Computed values

With GGA-PBE, we obtain for lanthanum gallium oxide (space group #74) an average volume per atom of 12 Å³/atom. In experiments on LaGaO3 (Pnma), the volume is 11.74 Å³/atom (diffraction).
Calculations on MoSeTe (space group R3m) with PET-OMat-S+D3(BJ) (machine-learned potential) yield an average volume per atom of 22 Å³/atom.
Calculations on Pd5GaAs (space group P4/mmm) (-0.5% uniaxial strain along [110]) with SevenNet-l3i5 (machine-learned potential) yield an average volume per atom of 16 Å³/atom.
With PET-OMat-S (machine-learned potential), we obtain for AgCrTe2 (space group P-3m1) an average volume per atom of 24 Å³/atom.
Calculations on CaMg₂Bi₂ (space group #164) with GGA-PBEsol yield an average volume per atom of 29 Å³/atom. When it is measured, the volume is 29.57 Å³/atom (173 K, diffraction).
Calculations on GaAlO3 (space group I4/mcm) (at 16 GPa) with GGA-PBEsol yield an average volume per atom of 9 Å³/atom.
With SevenNet-l3i5 (machine-learned potential), we obtain for PtNi₃Ge₂Si₂ (space group #6) (pressure: 6 GPa) an average volume per atom of 13 Å³/atom.
With GGA-PBEsol, we obtain for ZrCr₂MoN₄ (space group #156) (P3m1 site ordering, fraction of unlike pairs = 12%) (remark: not the ground state; doubtful: the run may have ended in a false, metastable or unconverged electronic or spin state) an average volume per atom of 9 Å³/atom.